DFT results

compound	symmetry	case	method	remark	result	expt.
chalcopyrite ZnSiAs2	I-42d	-	GGA-PBEsol	doubtful	average ε_∞ 12.95; zero-frequency electronic refractive index (directional average) 3.599	electronic permittivity = 10.308 (in the basal plane), refractive index = 3.1 (experimental value quoted from a compilation)
GaIn₅P₆	P3m1	-	AM05	-	calculated electronic band gap 0.5 eV	-
Sn₂CaAs	P4/mmm	-	HSE06 hybrid DFT	-	N(E) within ~0.2 eV of E_F 0.446 states/eV per atom	-
BN	F-43m	+3.6% uniaxial strain along [111]	GGA-PBEsol	-	calculated electronic band gap 4.2 eV	unstrained BN (cubic, F-43m): band gap = 6.4 eV
PbSnRb₄As₄	I222	-	optB88-vdW	-	E_f -0.4 eV per atom	-
ordered Zr₀.₅Ti₀.₅SSe	P3m1	-	HSE06 hybrid DFT	-	calculated E_g (direct) 0.938 eV	-
half-Heusler HfPdSn	F-43m	-	PBEsol+DMFT	-	calculated electronic band gap 0.3 eV	-
Al2TeS4	C2/m	-	HSE06+D3	-	avg. NN distance at the Al site (4 neighbors) 2.278 Å	-
ordered GaP₀.₈Sb₀.₂	Imm2	-	r²SCANh	-	calculated electronic band gap 1.5 eV	-
ordered Ca₂AsBr₀.₅I₀.₅	R3̄m	-	DFT-LDA	-	direction-averaged hole mass m_h (harmonic mean) 0.517 m_e; arithmetic mean of the Voigt and Reuss shear moduli 24.57 GPa; polycrystalline Young's modulus (Hill) 61.02 GPa; elastic stiffness constant C11 78.19 GPa; elastic stiffness constant C12 23.01 GPa	-
NaPtPS4	I4/mcm	-	WC	-	V/N 22 A^3/atom	-
MoZrTa₂C₄	Pmmm	-	r2SCAN meta-GGA	-	N(E) within ~0.2 eV of E_F 0.340 states/eV per atom	-
CrV₇	I4/mmm	under biaxial strain of +3% in the (001) plane, other dimensions fixed	GGA-PBEsol	-	lowest optical phonon frequency at Γ (imaginary shown as negative) 140.9 cm⁻¹	-
Au₉Nb₂Ti	P3̄m1	-	GGA-PBEsol	-	E_f 0.1 eV per atom	-
W₂Ti₂C₃	C2/m	-	OFR2	-	calculated electronic band gap 0.0 eV	-
Al₃PAs₂	P3m1	-	HSE06 hybrid DFT	-	electron band mass 0.37 m_e	-
CuNb₂	P2₁/m	with the lattice vectors of V₂Cu	r2SCAN meta-GGA	without LO-TO splitting	maximum zone-center phonon frequency (no LO-TO splitting) 337 cm⁻¹	-
chalcopyrite silver indium telluride	-	[110] axis strained uniaxially by +0.75%	DD-RSH-CAM	-	calculated E_g (direct) 1.077 eV	unstrained AgInTe2 (I-42d): smallest direct gap = 1.12 eV (300 K, absorption)
CuSrGe	P6̄m2	-	GGA-PBEsol	-	N(E) within ~0.2 eV of E_F 0.608 states/eV per atom; average Fermi velocity 4.754 10⁵ m/s; orientationally averaged unscreened plasma frequency 4.739 eV; ω_p (basal plane) 5.575 eV; c-axis unscreened plasma energy 2.280 eV; ρ_0λ averaged over transport directions 14.13 10⁻¹⁶ Ω m²	-
ordered Mg₀.₂₅Zn₀.₂₅Cd₀.₅Te	Cm	-	GGA-PBEsol	without LO-TO splitting	maximum zone-center phonon frequency (no LO-TO splitting) 258 cm⁻¹	-
KSrRhH6	F-43m	+1% biaxial strain in the (110) plane	PET-OMAD-S (machine-learned potential)	-	E(ε) − E(0) 0.529 meV per atom; average of the two in-plane principal stresses (tension taken as positive) 0.643 GPa	-
SnHfO₄	Cmmm	biaxial ε_∥ = -0.5%, (001) plane	GGA-PBEsol	-	calculated electronic band gap 2.3 eV	-
Hg₂AgBSe₄	I4̄	biaxial ε_∥ = -1.6%, (001) plane	HSE06 hybrid DFT	-	V/N 24 A^3/atom	-
ordered Hg₀.₂₅Mg₀.₇₅S₀.₅Te₀.₅	P3m1	-	GGA-PBEsol	-	elastic stiffness constant C13 30.80 GPa; elastic stiffness constant C33 63.70 GPa; elastic stiffness constant C44 11.71 GPa; Poisson's ratio (Voigt–Reuss–Hill average) 0.357; polycrystalline longitudinal elastic wave velocity v_l 3.754 km s⁻¹; v_t (polycrystal) 1.770 km s⁻¹	-